Calculated properties

willemite-II silicon nitride in #220, +3% biaxial strain in the (111) plane
functional: GFN1-xTB (tight binding)
volume: 10.9 Å³ per atom
experiment: unstrained Si3N4 (P63/m): volume = 10.39 Å³/atom (150 K, diffraction)

TiTa₂Al₉ in #69, +1.5% biaxial strain in the (001) plane
functional: r2SCAN
volume: 16.1 Å³ per atom

Ca2SnS4 in Ama2
functional: PBE
volume: 25.0 Å³ per atom

LaYGa₂O₆ in #123, at 4 GPa
functional: PBE
volume: 11.4 Å³ per atom

sodium molybdate in #227, -0.75% biaxial strain in the (111) plane
functional: PET-MAD-S 1.6 (machine-learned potential)
volume: 13.1 Å³ per atom
experiment: unstrained Na2MoO4 (Fd-3m): volume = 13.50 Å³/atom (298 K, diffraction)

YBi2FeO6 in R3
functional: PBE
volume: 14.6 Å³ per atom

ordered PbS₀.₅Se₀.₅ in #166
functional: PBEsol
volume: 27.0 Å³ per atom

CaIn₂ in #194
functional: r2SCAN
volume: 27.1 Å³ per atom

CdSiNSb in #156, at 1 GPa
functional: LDA
volume: 20.0 Å³ per atom

FeNi in #156
functional: PBE
volume: 11.3 Å³ per atom
experiment: FeNi (P4/mmm): volume = 11.49 Å³/atom (diffraction)

Li₂NiV₃O₁₀ in #6
functional: PBE+U
volume: 12.8 Å³ per atom

HfSi₂O₆ in #21
functional: SevenNet-0 (machine-learned potential)
volume: 17.3 Å³ per atom

marcasite-type ruthenium diantimonide
functional: PET-MAD-S 1.6+D3(BJ) (machine-learned potential)
volume: 21.2 Å³ per atom
experiment: volume = 21.05 Å³/atom (diffraction)

ordered In₀.₇₅Al₀.₂₅Sb₀.₇₅As₀.₂₅ in #6, +3.6% uniaxial strain along [010]
functional: PBE+D3(BJ)
volume: 32.1 Å³ per atom

BeGeCTe in I212121
functional: PET-MAD-S 1.6 (machine-learned potential)
volume: 16.8 Å³ per atom

D019 Ti₃Sn
functional: PBEsol
volume: 17.3 Å³ per atom

CrMoN2 in P63/mmc
functional: PBE
volume: 9.1 Å³ per atom

TcN in P63/mmc, +1.2% biaxial strain in the (0001) plane
functional: PBE
volume: 9.8 Å³ per atom

defect chalcopyrite cadmium gallium selenide, +2% biaxial strain in the (110) plane
functional: r2SCAN
volume: 26.8 Å³ per atom
experiment: unstrained CdGa2Se4 (I-4): volume = 25.28 Å³/atom (diffraction)

ZnCu₂P₂ in #139
functional: PBEsol
volume: 14.2 Å³ per atom

ZnTiCo₆C₂ in #123
functional: PBEsol
volume: 10.2 Å³ per atom

cubic cerium dioxide, +3% uniaxial strain along [111]
functional: PBE
volume: 13.7 Å³ per atom
experiment: unstrained CeO2 (Fm-3m): volume = 13.19 Å³/atom (295 K, diffraction)

alpha-zirconium monosilicide
functional: r2SCAN
volume: 17.7 Å³ per atom
experiment: volume = 17.41 Å³/atom (diffraction)

ordered W₀.₃₇₅Mo₀.₆₂₅N in #12, +2% uniaxial strain along [001]
functional: r2SCAN
volume: 10.1 Å³ per atom

orthorhombic MnAl₆
functional: PET-OMAD-S (machine-learned potential)
volume: 15.0 Å³ per atom

double perovskite Ba₂CoMoO₆
functional: PBE
volume: 13.4 Å³ per atom
experiment: volume = 13.22 Å³/atom (diffraction)

Pb₃Ge₁₃ in #156
functional: PBE
volume: 27.3 Å³ per atom

Ag2CuAl in P4/mmm, at 8 GPa
functional: EAM (force field)
volume: 14.9 Å³ per atom

Li₃Hg in #225
functional: PBEsol
volume: 17.1 Å³ per atom
experiment: volume = 17.65 Å³/atom (diffraction)

ordered CdSe₀.₅Te₀.₅ in #21, P-4m2 order
functional: PET-OMAD-S (machine-learned potential)
volume: 31.1 Å³ per atom

Co₃NiSi₈ in #221, -1.5% biaxial strain in the (110) plane
functional: GFN1-xTB (tight binding)
volume: 13.7 Å³ per atom

BiLaO₃ in #161
functional: PBEsol
volume: 16.6 Å³ per atom